We ran HISS on YScAu2Ga2(11-20) surface (P-3m1, trigonal) (8.8 Å film) and found that its calculated E_g is 0.00 eV.
We ran HISS on TaNb5W4Mo4 (Amm2, orthorhombic) and found that its calculated E_g is 0.00 eV.
We ran HSEsol on SrMg3SnN4 (Cm, monoclinic) and found that its calculated E_g is 1.98 eV.
We ran HSE06 on post-perovskite CaRuO3 and found that its calculated E_g is 0.00 eV. In experiments on CaRuO3 (Pnma), the band gap is 0 eV (a metal, no gap).
When SiGe(001) surface (C2/m, monoclinic) (13.4 Å film, hydrogen-capped) is calculated with optB88-vdW (remark: doubtful: the cell's symmetry or starting geometry may have kept it from a lower structure), the calculated E_g is 1.22 eV. Measurements on Si0.5Ge0.5 (alloy, amorphous) find an optical gap of 1.43 eV (film, hydrogenated a-Si,Ge:H, about 50 at.% Ge, magnetron sputtered, Tauc plot).
We ran r2SCAN on NaLiZnSe2(010) surface (C2/m, monoclinic) (4.0 Å film) and found that its calculated E_g is 2.96 eV.
When IrRhPd(10-11) surface (P-3m1, trigonal) (9.2 Å film) is calculated with HSE06, the calculated E_g is 0.00 eV.
We ran HSEsol on FeAsTe (P21/c) and found that its calculated E_g is 1.62 eV.
When MgCd4S5 (I-4m2) is calculated with r2SCAN, the calculated E_g is 1.89 eV.
We ran HSE12 on the (100) surface of Ta5Mo (C2/m) (14.7 Å film) and found that its calculated E_g is 0.00 eV.
When Ti4In3(10-11) surface (P6_3/m, hexagonal) (7.8 Å film) is calculated with r2SCAN, the calculated E_g is 0.00 eV.
We ran TASK on a two-dimensional crystal of PbAt2 (R-3m, rhombohedral) (2 layers) and found that its calculated E_g is 3.17 eV.
When AlBiV2O8 (P-1) is calculated with vdW-DF3-opt1, the calculated E_g is 1.97 eV.
We ran HSE06 on Ta3MoAs3P(010) surface (Cm, monoclinic) (6.7 Å film) and found that its calculated E_g is 0.00 eV.
We ran HISS+SOC on In2GaAsSb2(100) surface (I-4m2, tetragonal) (4.4 Å film) and found that its calculated E_g is 1.57 eV.
When CaMg5Y4(101) surface (P4/mmm, tetragonal) (11.1 Å film) is calculated with HSE06, the calculated E_g is 0.00 eV.